Simulation summary

According to DFT-PBE, VZn₂Al (space group No. 123) (-3% biaxial strain in the (100) plane) (remark: without LO-TO splitting) has a highest phonon wavenumber at q = 0 (without LO–TO splitting) of 351 cm⁻¹.
At the r2SCAN+SOC level, WTeO₆ (space group No. 123) shows a calculated minimum direct band gap of 1.312 eV.
According to PET-OMat-S (machine-learned potential), PdNi₃Ge₂Si₂ (space group No. 6) (-1.5% biaxial strain in the (001) plane) has a ΔE vs. the undeformed cell of 3.882 meV/atom and a mean in-plane stress (negative in compression) of -3.090 GPa.
At the SevenNet-l3i5 (machine-learned potential) level, V₄AlTe₈ (space group No. 216) shows a lowest optical phonon frequency at Γ (imaginary shown as negative) of 47.17 cm⁻¹.
At the PBE+D3 level, a sheet of Sb2S3 shows an electron affinity (EA) of 5.1 eV.
At the PET-OMat-S (machine-learned potential) level, BaGaGeH (space group No. 156) (+1.5% biaxial strain in the (11-20) plane) (remark: without LO-TO splitting) shows a highest phonon wavenumber at q = 0 (without LO–TO splitting) of 1110 cm⁻¹.
According to PBE+U, CaCrTaO5 (space group C2/c) has a net magnetization of 0.0 Bohr magnetons per atom.
According to DFT-PBEsol, Cd₂SeTe (space group No. 156) has a relative energy vs. the R3m polymorph of 2.26 meV/atom.
According to DFT-PBEsol, In2Ga3AlAs6 (space group Cm) (-2% uniaxial strain along [100]) has a calculated minimum direct band gap of 0.313 eV.
At the GLLB-SC level, Li₂PbHfSe₄ (space group No. 25) shows a calculated minimum direct band gap of 1.239 eV.
According to r2SCAN+SOC, Ag6GaSb (space group P-6m2) (remark: doubtful: it includes the strain energy of another functional's geometry) has a heat of formation of 0.1 eV per atom.
At the DFT-r2SCAN level, TiNb5C3N3 (space group Cm) shows a density of states N(E) averaged over approximately EF ± 0.4 eV of 0.374 states/eV per atom.
According to DFT (LDA), ZrWSi₂ (space group No. 187) has a calculated Eg of 0.0 eV.
At the DFT-HSE06 level, a sheet of Ge2SSe shows a calculated minimum direct band gap of 1.499 eV.
According to DFT-PBE, WMo₃O₁₂ (space group No. 6) has a hole effective mass (harmonic mean over directions) of 1.760 m0.
At the DFT-PBE level, orthorhombic ZnGeN2 (space group Pna21) (-0.5% biaxial strain in the (001) plane) shows an a-axis lattice constant of 5.491 angstrom, a cell parameter along the b axis of 6.467 angstrom, a unit-cell edge length c of 5.266 angstrom, a D_calc of 5.897 g/cm3, a mean distance to the closest neighbouring atom of 1.919 angstrom and a min. N–1NN distance of 1.878 angstrom. Experimentally, ZnGeN2 (Pna21) has a = 5.467, b = 6.446, c = 5.191 Å (powder XRD, on the paper's own axes).
According to DFT-PBEsol, Sb₂FeAlO₆ (space group No. 12) has a volume of 11 Å^3/atom.
At the HSEsol level, GeTiO3 (space group R-3) (-3% biaxial strain in the (0001) plane, other dimensions held) shows a calculated minimum direct band gap of 2.396 eV.
At the PBE+U level, Mn₄PdO₅ (space group No. 10) shows a calculated band gap on the k-point mesh, which may exceed the true gap (0 if below 0.1 eV) of 0.00 eV.
According to DFT-PBEsol, KIrMnAs₂ (space group No. 119) has a heat of formation of -0.4 eV per atom.
According to DFT-PBEsol, chalcopyrite silver indium disulfide (-1% biaxial strain in the (110) plane) (remark: without LO-TO splitting) has a highest phonon wavenumber at q = 0 (without LO–TO splitting) of 316 cm⁻¹.
According to DFT-r2SCAN, Cd₃ZnTe₂Se₂ (space group No. 38) (-3.6% uniaxial strain along [001]) has an a-axis lattice constant of 4.460 angstrom, a cell parameter along the b axis of 8.995 angstrom, a unit-cell edge length c of 12.00 angstrom, a D_calc of 5.628 g/cm3, a mean distance to the closest neighbouring atom of 2.627 angstrom and a min. Cd–1NN distance of 2.643 angstrom.
At the DFT (LDA) level, copper dibromide (CuBr₂) (space group No. 123) (remark: doubtful) shows a density of states N(E) averaged over approximately EF ± 0.2 eV of 0.615 states/eV per atom.
At the DFT (LDA) level, InGa3O6 (space group R3) (+2% biaxial strain in the (0001) plane) shows a volume of 10 Å^3/atom.